DFT results

| Crystal | Symmetry | System | Functional | Atomic volume [Å3/atom] | experiment |
|---|---|---|---|---|---|
| Gd7Pd3 | P63mc | - | r2SCAN | 27.7 | volume 27.07 Å³/atom (diffraction) |
| SrMg4GeSb2 | R-3m | - | r2SCAN | 27.0 | - |
| BiCuO3 | R3c | - | r2SCAN | 11.7 | - |
| Mg(N3)2 | Ama2 | - | r2SCAN | 20.0 | - |
| PrBeB | P63/mmc | - | PBE | 15.9 | - |
| Ca3Ge4B12 | P2/m | - | PBE | 13.5 | - |
| yavapaiite-type BaGe(PO4)2 | - | - | PBE | 13.6 | volume 12.95 Å³/atom (293 K, diffraction) |
| ZrCuGe2 | P4/nmm | - | r2SCAN | 16.5 | - |
| Mn4Ni2In | P4/mmm | - | r2SCAN | 15.4 | - |
| OsC2O2I3 | Cm | - | r²SCAN+rVV10 | 28.5 | - |
| Co3Ni2Be5 | P4/mmm | spin-unpolarized | r2SCAN | 8.6 | - |
| Ho6Ir2Cd | P-6 | - | r2SCAN | 25.5 | - |
| LiSrNbO4 | I-4 | - | PBE | 15.1 | - |
| Co2VO4 | I41/amd | - | r²SCAN+U | 10.5 | - |
| K2CrReO6 | Fm-3m | - | r²SCAN+U | 11.6 | - |
| ScOCl | R-3m | - | r²SCAN+rVV10 | 16.2 | - |